Computed values

When 2H-SiC (under uniaxial strain of -1.5% in the [11-20] direction, other dimensions fixed) is calculated with GFN1-xTB (tight binding), the energy relative to the unstrained cell is 3.216 meV/atom and the uniaxial stress, positive in tension is -6.134 GPa.
We ran DFT (LDA) on PbSnSeTe (P4/mmm) and found that its volume is 29.0 Å³ per atom.
When In2O (Pn-3m) is calculated with DFT (LDA) (remark: without LO-TO splitting), the highest zone-center phonon is 334 cm⁻¹.
We ran DFT-PBE on LaB2C2 (P4/mbm) ((001) plane strained biaxially by -1%) and found that its strain normal to the (001) plane is 0.457 %.
We ran SevenNet-0 (machine-learned potential) on B3PSb2 (P3m1) (-1% biaxial strain in the (0001) plane) and found that its energy relative to the unstrained cell is 2.337 meV/atom and its mean in-plane stress, positive in tension is -2.309 GPa.
We ran DFT-r2SCAN on NbSiC2 (P3m1) and found that its density of states within about 0.2 eV of the Fermi level is 0.321 states/eV per atom.
When B2 RuTa is calculated with DFT-r2SCAN (remark: doubtful: the cell is unstable against strain in DFT), the elastic constant C11 is 112.6 GPa, the elastic constant C12 is 347.6 GPa and the elastic constant C44 is 87.06 GPa.
We ran DFT-PBE on PdNiAs (P-62m) (uniaxial strain ε = +1.2% along [11-20]) and found that its lattice constant a is 6.238 Å, its lattice constant c is 3.764 Å, its density is 9.351 g/cm³, its mean distance to the nearest neighbour is 2.446 Å, its shortest distance from Pd to its first shell of neighbours is 2.548 Å and its longest distance from Pd to its first shell of neighbours is 3.309 Å. Experimentally, unstrained PdNiAs (majakite) has a density of 10.42 g/cm³ (X-ray density).
We ran DFT-HSE06 on InSi2SbO8 (I-4m2) and found that its calculated band gap is 2.89 eV.
When Zn4Sn2SiGeO12 (R3) is calculated with DFT-r2SCAN, the electron effective mass is 0.25 electron masses.
We ran MACE-MPA-0 (machine-learned potential) on MnCoNi6 (C2/m) and found that its bulk modulus is 189 GPa.
When a 2D slab of Sb2SeTe2 (under an in-plane biaxial strain of +1.5%) is calculated with DFT-PBEsol (remark: doubtful), the electron affinity is 4.91 eV.
We ran SevenNet-0 (machine-learned potential) on ordered Mg0.25Cd0.5Zn0.25O (Pm) and found that its bulk modulus is 103 GPa.
When ordered Ge0.5Sn0.5Se2 (Imma) is calculated with DFT-PBEsol (remark: doubtful), the density of states within about 0.4 eV of the Fermi level is 0.320 states/eV per atom.
When ordered Ge0.4Si0.6 (R-3m) is calculated with DFT-PBEsol (remark: without LO-TO splitting), the highest zone-center phonon is 486 cm⁻¹.
We ran PET-OMat-S (machine-learned potential) on LaYSc2O6 (P-3m1) ((0001) plane strained biaxially by +0.75%) and found that its energy relative to the unstrained cell is 1.134 meV/atom and its mean in-plane stress, positive in tension is 1.647 GPa.
We ran r2SCAN0 on ScSnGeSbSe5 (P3m1) ((0001) plane strained biaxially by -2%) and found that its calculated band gap is 1.10 eV.
When ordered Si0.5Ge0.375Sn0.125 (P3m1) is calculated with SCAN, the calculated band gap is 0.00 eV.
When C40 CrSi2 (under an applied pressure of 3 GPa) is calculated with rSCAN, the volume is 11.5 Å³ per atom. Experiment gives CrSi2 (P6422) at ambient pressure a volume of 12.02 Å³/atom (diffraction).
We ran DFT (LDA) on ordered Ge1.5Si1.5N4 (R3) ((0001) plane strained biaxially by +0.75%) and found that its energy relative to the unstrained cell is 1.809 meV/atom and its mean in-plane stress, positive in tension is 3.890 GPa.
We ran DFT (LDA) on Mg5ZnSe6 (R3) and found that its hole mass (harmonic mean over directions) is 0.468 m_e.
When Tl6ClBr5 (C2/m) is calculated with DFT (LDA) (remark: doubtful: it includes the strain energy of another functional's geometry), the formation energy is -1.02 eV per atom.
We ran DFT-r2SCAN on Th5Sb3 (P6_3/mcm) (under an applied pressure of 4 GPa) and found that its change in volume is -4.585 %.
When rock-salt AgCl (Fm-3m) is calculated with HSE06@PBE, the calculated band gap is 2.34 eV. Experimentally, it has a band gap of 3.2 eV (indirect).